Computed values

tetragonal Be2CuGaTe4 in I-42m
functional: DD-r2SCANH
calculated band gap: 1.59 eV

orthorhombic S8Ti5Zr in Cmmm
functional: optB88-vdW
calculated band gap: 0.00 eV

trigonal S2Se2TiW in P-3m1, on the lattice of NbWS2Se2
functional: LDA
calculated band gap: 0.00 eV

orthorhombic Mg4Se5Sn4Te3 in Cmm2
functional: LDA
calculated band gap: 0.63 eV

trigonal N3TiVZr in P3m1, -4.5% biaxial strain in the (11-20) plane
functional: rSCAN
calculated band gap: 0.00 eV

rhombohedral As2In4NSb in R3m, -2% uniaxial strain along [0001]
functional: HSE06
calculated band gap: 0.00 eV

triclinic Al3AsGa3N3P2 in P1
functional: HSE06
calculated band gap: 0.50 eV

monoclinic CoCu4S7Si2 in C2
functional: GW (G0W0@r2SCAN)
remark: not the ground state
calculated band gap: 1.44 eV

CsRbP2O5 in P1
functional: MS-PBEl
calculated band gap: 4.78 eV

GeSiO4 in Fdd2, -1.5% uniaxial strain along [001]
functional: AM05
calculated band gap: 4.61 eV

FeZnGe2O6 in R3
functional: r²SCAN
calculated band gap: 0.00 eV

cubic Ag3CrTe4 in P-43m, on the lattice of CrAg3Se4
functional: HSE06
calculated band gap: 0.00 eV

cubic F6NiTa in Fm-3m, on the lattice of PdTaF6
functional: r2SCAN+rVV10
calculated band gap: 0.00 eV

monoclinic AsB5P2Sb2 in C2
functional: LAK
calculated band gap: 1.54 eV

orthorhombic AuCe4Pt3 in Pmm2
functional: LDA+SOC
calculated band gap: 0.00 eV

SrCrO2 in P4/mmm, +2% biaxial strain in the (100) plane
functional: PBEsol+SOC
calculated band gap: 0.00 eV

monoclinic Li4Nb4O7S in Cm, +1.5% biaxial strain in the (001) plane
functional: HSE06
calculated band gap: 2.09 eV

SiHBr3 in P63
functional: vdW-DF2
calculated band gap: 3.99 eV

triclinic CuO7S2 in P-1, at 9 GPa
functional: B3PW91
calculated band gap: 3.71 eV

hexagonal zirconium disilicide in P6_222
functional: MS-B86bl
calculated band gap: 0.00 eV
experimental value: ZrSi2 (phase not stated): band gap 0 eV (metallic, no gap)

Ag4C4N4Te3S in Pm
functional: HSE06
calculated band gap: 2.63 eV

Ba3In2O6 in I4/mmm
functional: PBEsol
calculated band gap: 0.95 eV
experimental value: band gap 2.8 eV (tetragonal, powder)

rhombohedral Co7FeSnTa3 in R3m
functional: SCAN+rVV10
calculated band gap: 0.00 eV

cubic PbSnW6 in Pm-3
functional: HSE06
calculated band gap: 0.00 eV